Computed values

NaNO2 (Imm2, orthorhombic) was studied in r²SCAN, where its unit-cell edge length b equals 5.384 Å, its lattice parameter c equals 5.496 Å, its theoretical density equals 2.240 g cm⁻³, its mean nearest-neighbour distance equals 1.556 Å and its distance from Na to its farthest first-shell neighbor equals 2.548 Å. Experiment gives NaNO2 (Imm2) a = 3.502, b = 5.379, c = 5.521 Å (30 K, diffraction, on the paper's own axes) and a density of 2.168 g/cm³ (body-centered orthorhombic).